DFT results

compound; space group; case; functional; average volume per atom [Å^3/atom]; experiment
NiFe4; R-3m, rhombohedral; -; r²SCAN; 11.7; -
Pt2Nd2O7; Fd-3m, cubic; -; r²SCAN+rVV10; 12.8; volume 12.80 Å³/atom (diffraction)
SnZr4S8; R-3m, rhombohedral; -; r²SCAN+rVV10; 23.7; -
BaMg6O17P4; R-3m, rhombohedral; -; r²SCAN; 10.8; -
LuB12; Fm-3m, cubic; nonmagnetic calculation; r²SCAN+rVV10; 7.9; -
Bi4Pb7Se13; C2/m, monoclinic; -; r²SCAN; 29.8; volume 28.43 Å³/atom (100 K, diffraction)
Pd3Li5; Cmmm, orthorhombic; -; r²SCAN; 13.5; -
In2CdGeN4; I-42m, tetragonal; -; r²SCANh; 14.2; -
CdZnTe2; I-42d; no spin; r²SCAN; 31.7; -
ScAsTe4; Cmc2_1, orthorhombic; nonmagnetic calculation; rev-vdW-DF2; 29.2; -
Mn5Co3; Cmmm; -; r²SCAN; 12.2; -
Ga2Mg2Se3S2; P-3m1, trigonal; -; r²SCAN+rVV10; 22.0; -